Q: What does PBE+D3(BJ) give for Cu5In3O4 (Cm, monoclinic) (remark: doubtful: it includes the strain energy of another functional's geometry)?
A: The energy of formation is -0.40 eV/atom.

Task: estimate the SevenNet-l3i5 (machine-learned potential) result for CoFeNi (Imm2, orthorhombic).
Answer: energy of formation -0.08 eV/atom

Q: What does DFT-PBE give for ordered In0.5Al0.5N (P3m1, trigonal) (remark: doubtful: it includes the strain energy of another functional's geometry)?
A: The energy of formation is -0.52 eV/atom.

Q: What does MACE-MPA-0 (machine-learned potential) give for BeGeSb2 (R3m, rhombohedral)?
A: The energy of formation is 0.10 eV/atom.

Q: What does DFT-PBEsol give for PdPt5Al6 (C2/m)?
A: The energy of formation is -0.95 eV/atom.

Q: What does DFT-PBE give for GeSi3Sn2 (P3m1, trigonal)?
A: The energy of formation is 0.18 eV/atom.

Q: What does DFT-r2SCAN give for AlGaGe2Li2 (F-43m, cubic) (remark: doubtful: it includes the strain energy of another functional's geometry)?
A: The energy of formation is -0.33 eV/atom.

Task: estimate the BLYP result for LiSScTe (Pmm2, orthorhombic).
Answer: energy of formation -1.41 eV/atom

Task: estimate the SCAN result for SbTaN2O (Fmmm) (remark: doubtful: it includes the strain energy of another functional's geometry).
Answer: energy of formation -0.87 eV/atom

Q: What does PET-MAD-S 1.6 (machine-learned potential) give for pyrite-type CdSe2?
A: The energy of formation is -0.47 eV/atom.

Task: estimate the rSCAN result for TaPtSe4 (P2/m) (remark: doubtful: it includes the strain energy of another functional's geometry).
Answer: energy of formation -0.56 eV/atom

When InSe (R3m) is measured, the formation enthalpy is -118 kJ/mol (at 298 K).
Q: What does DFT (LDA) give for γ-InSe (R3m) (remark: doubtful: it includes the strain energy of another functional's geometry)?
A: The energy of formation is -0.47 eV/atom.